CdTe (F-43m): theory against experiment

### Lattice thermal conductivity at 300 K
| source | value | notes |
|---|---|---|
| Boltzmann equation in PET-MAD, on a structure that the potential relaxed and DFT didn't, by the Boltzmann equation in a learned potential | 5.61 W/(m K) | calculated |
| experiment | 7.5 W/(m K) | thermal conductivity, 300 K |
| experiment | 0.06 W/(cm K), or 6 W/(m K) | thermal conductivity, 300 K |
| experiment | 5.85 W/(m K) | thermal conductivity, sphalerite, 300 K |
| experiment | 5.222 W/(m K) | thermal conductivity, 295 K, photopyroelectric diffusivity and effusivity |